Calculated properties

According to PET-OMat-S (machine-learned potential), CsYSe2 (P-3m1) has a volume of 33.4 Å³/atom. According to PBEsol, TaMoRu3Ag3 (#187) has a volume of 15.0 Å³/atom. According to HISS+SOC, RbCaSbI6 (#149) has a volume of 49.3 Å³/atom. At the PBEsol level, Pt2Mo-type VNi2 shows a volume of 11.0 Å³/atom. Experimentally, it has a volume of 11.57 Å³/atom (diffraction). At the PBEsol level, zinc-blende GaP (#216) shows a volume of 20.1 Å³/atom. In the lab, it shows a volume of 20.24 Å³/atom (diffraction). According to PBEsol, Nb2CuCS2 (P3m1) (at 7.5 GPa) has a volume of 13.7 Å³/atom. According to LDA, HfPdCuGe2 (#119) has a volume of 15.3 Å³/atom. At the MS2 level, Ca2PdAu (#225) (under biaxial strain of -0.5% in the (110) plane) shows a volume of 22.5 Å³/atom. At the HSE03 level, Pb3ZnSeTe3 (#6) shows a volume of 35.6 Å³/atom. At the PBEsol level, Hg7S2Te5 (#160) shows a volume of 31.8 Å³/atom. At the r²SCAN level, white tin (Sn) (uniaxially strained by +1.5% along [100]) shows a volume of 27.7 Å³/atom. In experiments on unstrained Sn (I41/amd), the volume is 27.05 Å³/atom (diffraction). At the PET-OMat-S (machine-learned potential) level, Sc2InAl3As6 (#6) shows a volume of 20.3 Å³/atom. According to LDA, Fe6AlGe (#123) has a volume of 11.2 Å³/atom. According to r2SCAN+rVV10, BeO (#223) has a volume of 8.3 Å³/atom. In experiments on BeO (P63mc), the volume is 6.90 Å³/atom (diffraction). According to r²SCAN, NbMnAl2 (#44) has a volume of 14.0 Å³/atom. At the PBEsol level, GaAl4As2Bi3 (#119) shows a volume of 28.1 Å³/atom. According to HSE06, SrMgPdGe2 (I-4m2) has a volume of 20.8 Å³/atom. According to LDA, Ba2Zn2BiSbF2 (#99) has a volume of 22.9 Å³/atom. According to r2SCAN+SOC, SrPd2Sn2 (#12) has a volume of 23.9 Å³/atom. According to r²SCAN, HfZrO4 (#115) (pressure: 5 GPa) has a volume of 10.8 Å³/atom. According to PBEsol, Pt (Cmcm) has a volume of 15.1 Å³/atom. As measured, Pt (Fm-3m) has a volume of 15.09 Å³/atom (diffraction). At the LDA level, Ba2ZnTe2F2 (P-4m2) shows a volume of 25.0 Å³/atom. According to r2SCAN+D3(BJ), In3Al2As5 (#44) has a volume of 25.7 Å³/atom. At the SCAN level, NbPtAl2 (#123) (uniaxially strained by -0.75% along [001]) (remark: doubtful: it relaxed to a cell whose proportions differ from the given one's by over 8%) shows a volume of 15.2 Å³/atom.